Computed values

ordered LuIn0.5Ga0.5O3 (space group P-6m2, #187) | r2SCAN | electron effective mass 0.36 m_e
Ca2 Na1 O10 Ta3 (space group P4/mmm, #123) | HSE06@PBE | theoretical direct band gap 4.461 eV
InGaAlP3 (space group P3m1), +2% biaxial strain in the (10-10) plane, other dimensions held | PBEsol | theoretical electronic band gap 0.94 eV
Bi1 In3 (space group Fm-3m, #225), same cell size and shape as Li3Bi | PBE (remark: doubtful) | DOS near EF (about ±0.2 eV) 0.513 states/eV per atom | average vF 11.06 10⁵ m/s
Al1 As1 Fe1 Mn1 (space group P2_1, #4), under uniaxial strain of +2% in the [100] direction, other dimensions fixed | LDA | net magnetization 0.74 μ_B/atom
Hf2 Pd1 (space group I4/mmm, #139) | PET-OMat-S (machine-learned potential) | volume 19.6 Å3/atom [experiment: volume = 19.48 Å³/atom (diffraction)]
TiO2-II, [010] axis strained uniaxially by +2% | PET-MAD-S 1.6 (machine-learned potential) | E_strain 2.313 meV per atom | uniaxial stress σ (positive in tension) 3.730 GPa
NiAs-type MnSe, [1-100] axis strained uniaxially by -0.5% | PBEsol | net magnetization 0.00 μ_B/atom
low quartz (SiO2) | PBEsol | wavenumber of the lowest-lying optical phonon at the Brillouin zone centre (negative if imaginary) 121.8 cm⁻¹ | mean high-frequency relative permittivity 2.482 | static refractive index n(0) averaged over directions 1.575 | signed birefringence (nε − nω) 0.009 [experiment: electronic permittivity = 2.4 (α-quartz), refractive index = 1.553 (quartz, at 589.3 nm, 293 K), size of the birefringence = 0.009 (quartz (amethyst), single crystal)]
ordered In0.5GaAl0.5O3 (space group R3, #146) | PBEsol+D3(BJ) | electron effective mass 0.25 m_e
Sn5SSe2Te2 (space group Imm2), +1% biaxial strain in the (100) plane | PBEsol | a 4.232 Å | unit-cell edge length b 6.135 Å | lattice parameter c 21.58 Å | crystallographic density Dx 6.156 g/cm³ | mean nearest-neighbour distance 2.954 Å | shortest S–X distance (X in the first shell) 2.856 Å
Ge1 Hf1 O8 Si2 (space group Cmm2, #35) | RPBE | formation enthalpy -2.19 eV/atom